Simulation summary

MoB2 (Pmmn) was studied in TM, where its volume equals 9 Å³/atom. Experimentally, MoB2 (P6/mmm) has a volume of 8.14 Å³/atom (diffraction). Within rev-vdW-DF2, tetragonal ordered In₀.₅Al₀.₅Si (P4/mmm) is found to have a volume of 19 Å³/atom. Within DFT (r2SCAN), Al2Ga2NAs3 (Pmm2) is found to have a volume of 19 Å³/atom. Within r2SCAN+rVV10, monoclinic AlZnNi₃Ca (P2/m) is found to have a volume of 15 Å³/atom. Within DFT (PBEsol), orthorhombic WBi₂O₆ (Aea2) (uniaxial strain ε = -0.75% along [010]) is found to have a volume of 14 Å³/atom. Experiment gives unstrained WBi2O6 (Pca21) a volume of 13.53 Å³/atom (296 K, diffraction). rhombohedral CaB₂HfO₆ (R3̄c) was studied in DFT (r2SCAN), where its volume equals 11 Å³/atom. Within DFT (PBEsol), cubic ordered CdTe₀.₂₅Se₀.₇₅ (P4̄3m) is found to have a volume of 30 Å³/atom. hexagonal GaBNAs (P6̄m2) ((0001) plane strained biaxially by -2%) was studied in PET-OMAD-S+D3(BJ) (machine-learned potential) (remark: doubtful: it relaxed to a cell whose proportions differ from the given one's by over 8%), where its volume equals 15 Å³/atom.